Simulation summary

trigonal In6Te5Se4 (space group P31m) | PBE, averaged at 300 K | average hole effective mass 1.36 mₑ
trigonal Zr3TiPb2C2 (space group P3m1) | r²SCAN | ρ(300 K) 21.5 μΩ cm
monoclinic HgSb2S4 (space group C2/m) | r2SCAN+rVV10 | ΔEf -0.27 eV per atom
cubic DyPd2In (space group Fm-3m) | r²SCAN | average volume per atom 19.1 A^3/atom; vs measured: volume 18.97 Å³/atom (diffraction)
tetragonal K2HgI4 (space group P-4m2) | HSE06 | net magnetic moment μ 0.00 μB/atom
Li12Zn3Al3Sn2 (space group R3m), wavelength: 800, thickness: 10 | GGA-PBEsol | reflectance contrast between polarisations at 800 nm 6 points
orthorhombic calcium arsenide (space group Pbcn) | r²SCAN | net magnetic moment μ 0.00 μB/atom
cubic terbium trihydride (space group Fm-3m) | r²SCAN | ΔEf -0.65 eV per atom
trigonal Li7F (space group P-3m1) | r2SCAN+rVV10 | average volume per atom 17.0 A^3/atom
La3Co (space group Immm) | r2SCAN+rVV10 | average volume per atom 31.5 A^3/atom
demicheleite-(Cl) (bismuth sulfochloride), temperature: 300, bands: hse06, carriers: electrons, doping: 19 | r2SCAN's bands fitted to HSE06's (with spin-orbit coupling) | HSE06+SOC band gap of the bands used 1.91 eV
rhombohedral K2NaCu3As2 (space group R3m) | r²SCAN | ΔEf -0.39 eV per atom